zinc-blende GaN: calculated and measured properties

Lattice constant a: calculated: rVV10 4.575 Å; DFT-PBEsol 4.497 Å; DFT-PBE 4.549 Å; r2SCANh 4.486 Å; DFT (LDA) 4.459 Å; r2SCAN+rVV10 4.488 Å; DFT-r2SCAN 4.505 Å; optB86b-vdW 4.528 Å; DFT-HSE06 4.498 Å; PBE0 4.497 Å; LAK 4.548 Å; RPBE 4.584 Å; B3LYP 4.537 Å; r2SCAN+D3 4.485 Å | experiment: 4.52 Å (cubic, 300 K); 4.511 Å (cubic); 4.49 Å
Highest zone-center phonon (calculated without LO-TO splitting): calculated: GFN1-xTB (tight binding) 409.4 cm⁻¹; OFR2 541 cm⁻¹; PBEsol+D3(BJ) 550.5 cm⁻¹; DFT-HSE06 550 cm⁻¹; PBE0 551 cm⁻¹; DFT-PBE 516.3 cm⁻¹; MACE-MPA-0 (machine-learned potential) 498.4 cm⁻¹; BEEF-vdW 512 cm⁻¹; DFT (LDA) 553 cm⁻¹; vdW-DF-cx 533 cm⁻¹; DFT-PBEsol 534.4 cm⁻¹; RPBE+D4 552.6 cm⁻¹; SevenNet-0 (machine-learned potential) 471.2 cm⁻¹; vdW-DF-C09 541 cm⁻¹ | experiment: 552 cm⁻¹
TO phonon: calculated: DFT-r2SCAN 546 cm⁻¹; DFT (LDA) 553 cm⁻¹; LAK 541 cm⁻¹; PBE0 551 cm⁻¹; DFT-PBEsol 537 cm⁻¹; SCAN 547 cm⁻¹; revTPSS 530 cm⁻¹; r2SCAN0 567 cm⁻¹; PET-OMat, harmonic, on a structure that the potential relaxed and DFT didn't 513 cm⁻¹; vdW-DF-cx 534 cm⁻¹; r2SCAN+rVV10 552 cm⁻¹; DFT-HSE06 550 cm⁻¹; BLYP 498 cm⁻¹; PET-OMAD, harmonic, on a structure that the potential relaxed and DFT didn't 531 cm⁻¹ | experiment: 555 cm⁻¹ (zincblende, 298 K, Raman)
Band gap: calculated: DFT-r2SCAN 2.13 eV; DFT (LDA) 1.82 eV; GW (G0W0 from PBE) 2.60 eV; PBE0 3.58 eV; DFT-PBE 1.57 eV; DFT-PBEsol 1.73 eV; HLE17 2.30 eV; r2SCAN0 4.12 eV; GW (G0W0 from HSE06) 3.46 eV; GW (G0W0 from LDA) 3.05 eV; MN12-L 1.99 eV; GW (G0W0 from r2SCAN) 3.32 eV; DFT-HSE06 3.00 eV; RPBE+SOC 1.45 eV | experiment: 3.3 eV (cubic)
LO phonon: calculated: r2SCANh 751 cm⁻¹; PBE+D3 709 cm⁻¹; DFT-PBEsol 712 cm⁻¹; DFT (LDA) 732 cm⁻¹; B3LYP 730 cm⁻¹; RPBE 676 cm⁻¹; r2SCAN+D3 742 cm⁻¹; revPBE+D3 715 cm⁻¹; DFT-PBE 691 cm⁻¹; DFT-HSE06 749 cm⁻¹; r2SCAN0 773 cm⁻¹; r2SCAN+D4 743 cm⁻¹; PBE0 751 cm⁻¹; DFT-r2SCAN 734 cm⁻¹ | experiment: 730 cm⁻¹ (zincblende, 300 K, Raman scattering); 741 cm⁻¹ (zincblende, 300 K, Raman scattering); 92.1 meV, or 743 cm⁻¹ (zinc blende, single crystal, 300 K); 740 cm⁻¹ (zincblende, 298 K, Raman)
Electron mobility at 300 K: calculated: PBEsol on HSE06 bands + spin-orbit coupling 2072 cm²/(V s) | experiment: 760 cm²/(V s) (β, 300 K, Hall mobility, relatively pure samples)
Pressure slope of the gap: calculated: DFT-r2SCAN 34.2 meV/GPa | experiment: 43 meV/GPa (zincblende)
Electron mass: calculated: WC 0.155 m_e; TASK 0.193 m_e; SCAN 0.164 m_e; DFT-HSE06 0.195 m_e; PBE+SOC 0.163 m_e; mBJ 0.217 m_e; DFT-PBEsol 0.157 m_e; PBE+D3(BJ) 0.138 m_e; DFT-PBE 0.143 m_e; DFT (LDA) 0.161 m_e; DFT-r2SCAN 0.173 m_e; PBEsol+D3(BJ) 0.151 m_e; MS2 0.13 m_e; r2SCAN, without spin-orbit coupling, over all directions 0.18 m_e | experiment: 0.15 m_e (zincblende)
C11: calculated: DFT-PBEsol 270.4 GPa; DFT-r2SCAN 284.5 GPa; PBEsol+D3(BJ) 277.1 GPa; PET-OMat-S (machine-learned potential) 252.9 GPa; GFN1-xTB (tight binding) 147.4 GPa; DFT-PBE 252.5 GPa; vdW-DF-cx 267.1 GPa; optB88-vdW 236.6 GPa; revPBE 249.9 GPa; MACE-MPA-0 (machine-learned potential) 222.1 GPa; r2SCAN+D4 292.8 GPa; r2SCAN+rVV10 275.5 GPa; DFT (LDA) 286.4 GPa; PET-OMAD-S (machine-learned potential) 260.4 GPa | experiment: 285 GPa (4.7 K, picosecond acoustics)
Static dielectric constant: calculated: PBEsol+D3(BJ)-ATM 10.32; DFT-PBE 11.03; PBE+D3 10.65; PW91 10.99; DFT-r2SCAN 9.95; PBE+D3(BJ) 10.75; DFT (LDA) 10.08; PBEsol+D3(BJ) 10.28; PBE+D3(BJ)-ATM 10.68; DFT-PBEsol 10.52; r2SCAN+D4 9.803 | experiment: 9.3 (zincblende); 9.4 (zincblende, 300 K)